Simulation summary

formula	symmetry	method	result	observed
trigonal Eu(OH)<sub>2</sub>	P-3m1, trigonal	r2SCAN+U, with Eu²⁺ and U = 5 eV	r2SCAN+U energy of the lowest unoccupied 4f state 13.5 eV; energy position of the topmost occupied 4f state from r²SCAN+U 2.9 eV	-
orthorhombic PbReO<sub>3</sub>	Imma, orthorhombic	a study of an altermagnet's splitting in HSE06 (with r2SCAN's k-mesh correction)	HSE06 mean altermagnetic band splitting 0.057 eV	-
tetragonal TiOSe	P4/nmm, tetragonal	r2SCAN+rVV10	theoretical density 5.23 g/cm³; E<sub>compound</sub> − E<sub>competing</sub> phases 141 meV per atom; energy of cohesion 5.69 eV atom⁻¹	-
Ni5CuB4	C2/m	PBE	mean atomic volume 9 A^3/atom	-
tetragonal BaPtSn<sub>3</sub>	I4mm, tetragonal	r2SCAN	calculated energy band gap 0.0 eV	-
Li10Ag2O7	I-4m2	r2SCAN	mean atomic volume 9 A^3/atom	-
triclinic Na<sub>3</sub>B<sub>5</sub>O<sub>9</sub>	P1, triclinic	r2SCAN	total magnetic moment per atom 0.0 μB per atom	-
hexagonal GdCoIr<sub>2</sub>B<sub>2</sub>	P6/mmm, hexagonal	r2SCAN	shear modulus of elasticity 134 GPa; modulus of elasticity 339 GPa	-
monoclinic LiMgRhCl<sub>6</sub>	P2/m, monoclinic	r2SCAN	ΔE<sub>f</sub> -1.6 eV atom⁻¹	-
trigonal Rb<sub>2</sub>LuYO<sub>4</sub>	P-3m1, trigonal	r2SCAN	total magnetic moment per atom 0.0 μB per atom	-
tetragonal LiCrSe<sub>2</sub>	I4<sub>1</sub>/amd, tetragonal	PBE	maximum on-site magnetic moment 2.89 Bohr magnetons; μ_0M_s 0.46 T; modulus of the electron spin polarization P(E<sub>F</sub>) 100 %; energy advantage of parallel spin alignment over the best alternative arrangement 24 meV per magnetic atom	-
rhombohedral CdAl<sub>2</sub>Se<sub>4</sub>	R-3m, rhombohedral	HSEsol	mean atomic volume 25 A^3/atom	CdAl2Se4 (I-4): volume 25.20 Å³/atom (diffraction)
cubic YPd<sub>2</sub>Sn	Fm-3m, cubic	PBE	mean atomic volume 20 A^3/atom	volume 18.81 Å³/atom (diffraction)
Zr6AuPb	Pm-3	r2SCAN	mean atomic volume 22 A^3/atom	-
rhombohedral Li<sub>3</sub>Sc<sub>3</sub>Nb<sub>2</sub>C<sub>4</sub>	R-3m, rhombohedral	PBEsol	ΔE<sub>f</sub> -0.5 eV atom⁻¹	-
double perovskite K<sub>2</sub>NaGaF<sub>6</sub>	-	HSE06	ΔE<sub>f</sub> -3.0 eV atom⁻¹	-